First-principles data

In experiments on Y (P63/mmc), the volume is 33.01 Å³/atom (diffraction). MS2 predicts that α-yttrium has an average volume per atom of 33 Å^3/atom.